Simulation summary

Experimentally, Pb2MnO4 (P-421c) has a = 12.773, c = 5.142 Å (diffraction). Pb2MnO4 in P-421c was studied in HSE06+D3, where its unit cell dimension a equals 12.686 Å and its c-axis length equals 5.072 Å.
Within r2SCAN0, inverse Heusler Fe2CoGa is found to have an E_form of -0.13 eV/atom.
CaPtO3 in Cmcm was studied in rVV10, where its G (polycrystalline average) equals 70.2 GPa, its Young's modulus (isotropic average) equals 183 GPa, its isotropic Poisson's ratio equals 0.300, its single-crystal elastic constant C11 equals 325 GPa, its single-crystal elastic constant C12 equals 92.1 GPa and its single-crystal elastic constant C13 equals 63.3 GPa.
Within revPBE, perovskite GdScO3 is found to have a calculated band gap of 3.27 eV.
Within B3LYP, Ba2BiFeS5 in Pnma is found to have an E_form of -1.44 eV/atom.
Experiment gives Cs2HgSe2 (Pbam) a = 8.185, b = 10.33, c = 4.711 Å (100 K, diffraction, on the paper's own axes). Cs2HgSe2 in Pbam was studied in r²SCAN, where its unit cell dimension a equals 8.322 Å, its b lattice parameter equals 10.465 Å and its c-axis length equals 4.800 Å.
Within rVV10, CsCuZrS3 in Cmcm is found to have an E_form of -1.36 eV/atom.
Measurements on CdSe (wurtzite, P63mc) find a formation enthalpy of -34.6 kcal/mol (298 K). zinc-blende CdSe in F-43m was studied in B3LYP, where its E_form equals -0.81 eV/atom.
Experimentally, Ag3PO4 (P-43n) has a formation enthalpy of -990 kJ/mol (cubic, 298 K). cubic Ag3PO4 was studied in rev-vdW-DF2, where its E_form equals -1.12 eV/atom.
In the lab, Na2B4O7 (P-1) shows a formation enthalpy of -786.6 kcal/mol, or -2.624 eV/atom (298 K, crystalline). alpha-Na2B4O7 in P-1 was studied in vdW-DF3-opt2, where its E_form equals -2.48 eV/atom.
Within HSEsol, TiCl4 in P21/c is found to have a calculated band gap of 4.92 eV.
Measurements on YGa2 (P6/mmm) find a = 4.197, c = 4.094 Å (polycrystal, powder X-ray diffraction). YGa2 in P6/mmm was studied in r2SCAN+D3, where its unit cell dimension a equals 4.159 Å and its c-axis length equals 4.100 Å.